DFT results

According to SevenNet-l3i5 (machine-learned potential), Zr₃O in P6₃22 (under biaxial strain of +0.5% in the (0001) plane) has an energy relative to the unstrained cell of 0.440 meV/atom and a mean in-plane stress, positive in tension of 0.788 GPa.
According to PET-OMat-S (machine-learned potential), ScHf₂Fe₉ in R3̄m (uniaxial [0001] strain of -1.5%) has a volume of 13.4 Å³/atom.
At the HSE06@PBE level, CsLuCdS₃ in Cmcm shows a calculated band gap of 3.69 eV.
According to PBEsol, Ca₂NiI in P2₁/m has a mean distance from the Ca site to its first shell of neighbours of 2.992 Å.
At the PBEsol level, TiTa₂NiAl₈ in Fmmm (Fmmm atomic arrangement with 80% mixed pairs) shows a density of states within about 0.4 eV of the Fermi level of 0.495 states/eV per atom and an energy relative to the Pmm2 order of 35.71 meV/atom.
At the r²SCAN level, TiPt₂Al₄ in R3̄m (under biaxial strain of +0.75% in the (112̄0) plane) shows a net moment of 0.13 μB/atom.
At the PET-OMat-S (machine-learned potential) level, W3Se4 in P63/m (on the lattice of Nb3Se4) shows a bulk modulus of 50 GPa.
At the DD-r²SCANH level, Li5BiO5 in C2/m shows a calculated smallest direct gap of 4.589 eV.
At the HSE06 level, La₆Al₂NO in Fm3̄m (remark: doubtful: it includes the strain energy of another functional's geometry) shows an energy of formation of -1.18 eV/atom.
According to r²SCAN+D4, C₈H₈N₂O₂ in C2/c has a mean electron mass of 2.16 m_e.
At the r²SCAN+rVV10 level, TaMoRuCo₅ in Pmm2 shows a calculated band gap of 0.00 eV.
At the HSE06 level, ZrGe₂ in I4/mmm shows a calculated band gap of 0.00 eV. As measured, ZrGe2 (oC12 (ZrSi2), Cmcm) has a band gap of 0 eV (a metal, no gap).
According to rVV10, C3H5AuClN in P21/m (remark: doubtful) has a mean electron mass of 2.53 m_e.
At the r²SCAN level, Gd₂CN₂O₂ in P3̄m1 shows a hole mass (harmonic mean over directions) of 3.539 m_e and a largest spin moment on one atom of 6.915 μB.
At the OFR2 level, 2H-TaTe₂ in P6₃/mmc shows a density of states within about 0.2 eV of the Fermi level of 0.940 states/eV per atom.
At the EAM (force field) level, Fe₃Pt₄Cu in P4/mmm shows an elastic constant C44 of 86.44 GPa, a Poisson's ratio (Hill average) of 0.376, a longitudinal speed of sound in a polycrystal of 4.165 km/s, a transverse speed of sound in a polycrystal of 1.855 km/s and an elastic Debye temperature of 266.1 K.
According to vdW-DF, NbMoSe₄ in Pm has a volume of 24.2 Å³/atom.
According to EV93, Y2Mn3FeSi4 in P-4m2 (+3% shear strain between [001] and [110]) has a density of states within about 0.2 eV of the Fermi level of 0.515 states/eV per atom, a spin polarisation near the Fermi level of -19.29 % and a largest spin moment on one atom of 2.140 μB.
According to r²SCAN+rVV10, SbGa₃Se₆ in P2₁/m (remark: doubtful: it includes the strain energy of another functional's geometry) has an energy of formation of -0.49 eV/atom.
According to r²SCAN, VCr₅ in Cmmm has a density of states within about 0.2 eV of the Fermi level of 0.534 states/eV per atom.
At the r²SCAN level, ZnWN₂ in P6₃mc (20 GPa) shows a change in volume of -6.225 %.
According to PET-OMat-S (machine-learned potential), Ti₃Nb₃Pb₂ in R32 has a lowest optical phonon at the zone centre (negative if imaginary) of 61.01 cm⁻¹.
According to rVV10, C₂H₇N₃O₂ in P1̄ (2 GPa) has a volume of 7.3 Å³/atom. Experimentally, C2H7N3O2 (P-1) at ambient pressure has a volume of 7.98 Å³/atom (293 K, diffraction).
According to HISS, Ba₃Cu₂P₄ in C2/m (remark: doubtful) has a density of states within about 0.2 eV of the Fermi level of 0.305 states/eV per atom.